Simulation summary

With LDA, we obtain for tetrataenite (NiFe) a V/N of 10.3 Å^3/atom. Experimentally, it has a volume of 11.49 Å³/atom (diffraction). Calculations on Sn3Ge (P3m1) with PET-OMat-S (machine-learned potential) yield a V/N of 33.4 Å^3/atom. Calculations on ZrTiSi2 (Pmc21) with PBEsol yield a V/N of 16.0 Å^3/atom. Calculations on beta-cobalt with optB88-vdW yield a V/N of 10.8 Å^3/atom. Experiment gives Co (Fm-3m) a volume of 11.13 Å³/atom (diffraction). With LDA, we obtain for SrCa3 (Pm-3m) a V/N of 39.7 Å^3/atom. Calculations on Nb2CN (P4/mmm) with PBE yield a V/N of 11.1 Å^3/atom. Calculations on SnPb3S4 (Pm-3m) with r2SCAN yield a V/N of 26.2 Å^3/atom. With PBE, we obtain for Hf2Te2HF3 (Fmmm) a V/N of 23.2 Å^3/atom. With PBE, we obtain for NbReSi4 (P-1) a V/N of 13.9 Å^3/atom. With PBEsol, we obtain for BaPtSi (P213) a V/N of 24.2 Å^3/atom. Calculations on Ti3SiO8 (Immm) with r2SCAN yield a V/N of 9.8 Å^3/atom. With PET-MAD-S 1.6 (machine-learned potential), we obtain for WMo3C4 (Imm2) a V/N of 10.4 Å^3/atom. Calculations on WSSe (P-6m2) with LDA yield a V/N of 18.3 Å^3/atom. Calculations on Ti3Nb2Ru5 (P2/m) with r2SCAN yield a V/N of 15.0 Å^3/atom. Calculations on Na4Cl3F (Pm-3m) with PBEsol yield a V/N of 20.1 Å^3/atom. With PBE, we obtain for Ta3Nb3CP5 (R32) a V/N of 18.5 Å^3/atom.